Simulation summary

tetragonal Sc5Ru4Au in P4/mmm, (110) slab, 9.1 Å thick film | HSE12 | computed band gap 0.00 eV
tetragonal Ag4Zn5Al in P4/mmm | AM05 | computed band gap 0.00 eV
TiIn3 in I4/mmm | r2SCAN+SOC | computed band gap 0.00 eV
NdH2O2Cl in P21/m, (010) surface, 5.7 Å film | PBEsol+U+SOC | computed band gap 3.87 eV
orthorhombic CdZnSSe in Pmn2_1 | HSE06 | computed band gap 2.21 eV [expt.: Cd0.5Zn0.5S0.5Se0.5 (wurtzite, P63mc): band gap 2.45 eV (film, 300 K, optical transmission)]
La4Y2Sn3N2 in Imm2 | HSE06 | computed band gap 0.00 eV
rhombohedral Te2As2Se in R-3m, freestanding sheet, number of layers: 3 | r2SCAN+D3(BJ) | computed band gap 0.76 eV [expt.: bulk Te2As2Se (amorphous): optical gap 0.83 eV (298 K, photon energy where absorption coefficient is about 8 cm-1, optical transmission)]
triclinic Zn2Cd4S5Se in P1 | AM05 | computed band gap 1.37 eV
orthorhombic ZrSSe in Pnma, (010) slab, 3.8 Å thick film | HSE06 | computed band gap 2.40 eV [expt.: bulk ZrSSe (alloy, P-3m1): band gap 1.32 eV (optical absorption)]
tetragonal WMoAl2 in P4mm, (110) slab, 4.6 Å thick film | LDA | computed band gap 0.00 eV
rhombohedral LaIr2PdAl4 in R-3m, (10-10) slab, 4.9 Å thick film | r²SCAN | computed band gap 0.00 eV
rhombohedral K3YCl6 in R-3 | r²SCAN | computed band gap 6.00 eV
monoclinic Ti5Ta in P2/m | optB88-vdW | computed band gap 0.00 eV
tetragonal LaNiGeN in P4/nmm, (100) slab, 5.7 Å thick film | PBEsol+DMFT | computed band gap 0.00 eV
trigonal SrLaIr2Ga2 in P-3m1, (11-20) slab, 8.6 Å thick film | HSEsol | computed band gap 0.00 eV
tetragonal CdSn3Te4 in P4/mmm, (110) slab, 9.3 Å thick film | HISS (remark: doubtful) | computed band gap 0.69 eV [expt.: CdSn3Te4 (rock salt, Fm-3m): optical gap 0.8 eV (film, direct, optical transmittance)]